Calculated properties

compound, space group, system, experimental value, theory, E_vac − EF [eV]
platinum tin silicide (Pt5SnSi), P4/mmm, (111) face, -, r²SCAN, 5.0
yttrium indium nitride (Y3InN), Pm-3m, (110) face, -, r²SCAN+rVV10, 2.8
Fe2ReAl, P4/mmm, (102) surface, -, r²SCAN, 4.8
niobium indium carbide (Nb5InC2), Immm, (011) face, -, r²SCAN, 3.8
Zr5Ge3, P63/mcm, (0001) surface, -, r²SCAN, 3.3
Pt3Sn2OsTe6, P-3m1, (0001) surface, -, r²SCAN+rVV10, 4.7
lanthanum telluride (LaTe3), Cmcm, (010) face, "LaTe3 (Cmcm): work function 4.7 eV (film, 20 nm, (010) face, Kelvin probe force microscopy immediately after exfoliation)", r²SCAN+rVV10, 5.2
Sc-Ni-Sn compound ScNi4Sn, F-43m, "(110) face, without spin polarization", -, r²SCAN, 4.2
Ca-La compound Ca8La, I4/mmm, (301) face, -, r²SCAN, 3.1
hafnium silicide (HfSi), Cmcm, (010) face, -, r²SCAN, 4.5
YPdAu, Cmcm, (001) surface, -, r²SCAN, 4.2
Y-Hf compound YHf3, Pm-3m, (111) face, -, r²SCAN, 3.8
lead telluride (Pb3Te4), R-3m, (01-15) face, -, r²SCAN+rVV10, 4.5
Zr-In compound ZrIn, P4/mmm, (211) face, -, r²SCAN, 3.8
CrTi2O6, P-31m, (11-22) surface, -, r²SCAN+U+rVV10, 6.4
Sc-Mg-Ni compound Sc2Mg2Ni, I4/mmm, "(105) face, without spin polarization", -, r²SCAN, 3.6
palladium platinum silicide (Pd5PtSi), P4/mmm, (112) face, -, r²SCAN, 5.2
LaIrO4, P21/c, (10-2) surface, -, r²SCAN, 5.2
U-Pt-Zn compound UPtZn, Pnma, (100) face, -, r²SCAN, 2.7
titanium nitride (Ti3N2), R-3c, (11-23) face, -, GGA-PBEsol, 4.0
Nb-Tc compound Nb3Tc, P4/mmm, (111) face, -, r²SCAN, 3.8
Mn-Ir-Al compound MnIrAl2, P4/mmm, (103) face, -, r²SCAN, 4.2
nickel aluminum germanide (Ni3Al15Ge4), Im-3m, "(111) face, without spin polarization", -, r²SCAN, 4.3
BaMg5Ga2, Immm, (121) surface, -, r²SCAN, 3.5